Formula; Space group; Case; Method; Remark; Highest zone-center phonon frequency [cm⁻¹]; experimental value
Li3Zn; Fm-3m; -; PET-OMat-S (machine-learned potential); without LO-TO splitting; 371; -
MoN₂Ru; #166; -; PBE; without LO-TO splitting; 473; -
SeSn; -; atomically thin sheet; LDA; without LO-TO splitting; 200; -
2H-CSi; -; -; PBE; without LO-TO splitting; 815; CSi (3-layer polytype, F-43m): highest zone-centre phonon = 795 cm⁻¹ (Raman)